[r²SCAN] CoPdSi2 [P21/m], 1 + 1 superlattice: electronic DOS in a window of about ±0.4 eV centered on the Fermi energy = 0.276 states/eV per atom
[vdW-DF-C09] HfZrGe2Se8 [I-4]: calculated band-gap energy = 0.00 eV
[r2SCAN+rVV10] HfNiCuAl [P-3m1]: electronic DOS in a window of about ±0.4 eV centered on the Fermi energy = 0.425 states/eV per atom
[GGA-PBEsol] HfTiZnN [P2/m], superlattice with 1/1 periodicity: average volume per atom = 14.0 A^3/atom
[r2SCAN-L] SnAu [P6/mmm], superlattice with 3/3 periodicity: average volume per atom = 23.6 A^3/atom; vs lab value: SnAu (P63/mmc): volume 22.35 Å³/atom (diffraction)
[TPSS] B27-TiB (remark: doubtful: it includes the strain energy of another functional's geometry): enthalpy of formation = -0.88 eV per atom; vs lab value: formation enthalpy -0.8302 eV/atom (orthorhombic, 298 K)
[r2SCAN+D3(BJ)] HfBiTe, 2D sheet, parallel bilayer, Te-on-Hf stacking (remark: doubtful): E_vac − EF = 4.67 eV
[r²SCAN] TiCoPtAl [Pmma]: lattice constant a = 5.476 Å, cell parameter along the b axis = 3.679 Å, lattice parameter c = 5.460 Å, mass per unit volume = 9.932 g/cm3, nearest-neighbor distance averaged over all atoms = 2.554 Å, mean bond length at the Ti site for 12-fold coordination = 2.706 Å
[v2-sregTM] HfTiS4 [P-6m2], 1 + 1 superlattice: electronic DOS in a window of about ±0.4 eV centered on the Fermi energy = 0.374 states/eV per atom
[r2SCAN+rVV10] Ta2Mo2CoIrRh2 [Pmmm], superlattice with 2/2 periodicity: enthalpy of formation = -0.28 eV per atom
[PET-MAD-S 1.6 (machine-learned potential)] matlockite-type BaFI: enthalpy of formation = -3.31 eV per atom
[WC] ScAlTe2 [P-6m2], superlattice with 2/2 periodicity: electronic DOS in a window of about ±0.4 eV centered on the Fermi energy = 0.488 states/eV per atom
[HISS] TiRhCu4 [F-43m]: calculated band-gap energy = 0.00 eV
[HSE12s] In4SeS [Amm2]: average volume per atom = 25.9 A^3/atom
[RPA@r2SCAN] MoPt2-type VNi2: enthalpy of formation = -0.22 eV per atom
[GGA-PBEsol] TiNbCo2Cu2 [P-3m1]: enthalpy of formation = -0.03 eV per atom
[HSE06] CsAuSe2 [P4/mbm]: average volume per atom = 33.5 A^3/atom
[GGA-PBEsol] YLu [P-6m2], superlattice with 1/1 periodicity: calculated band-gap energy = 0.00 eV
[WC] MnFeCo6Ga4 [Cmmm], superlattice with 1/1 periodicity (remark: doubtful: it includes the strain energy of another functional's geometry): enthalpy of formation = -0.21 eV per atom
[r²SCAN] Hf2Ru2SiGe [P-6m2], superlattice with 1/1 periodicity: electronic DOS in a window of about ±0.4 eV centered on the Fermi energy = 0.602 states/eV per atom
[GGA-PBEsol] Co4LiGaGe2 [P4/nmm], superlattice with 2/2 periodicity: average volume per atom = 11.1 A^3/atom
[MACE-MPA-0 (machine-learned potential)] V4InGaC2 [P-6m2], superlattice with 1/1 periodicity: compression modulus = 171 GPa
[LDA+SOC] LaCePt8 [P4/nmm], superlattice with 2/2 periodicity: average volume per atom = 17.9 A^3/atom
[r²SCAN] BeHgSiGeAs4 [P2], superlattice with 2/2 periodicity: enthalpy of formation = -0.11 eV per atom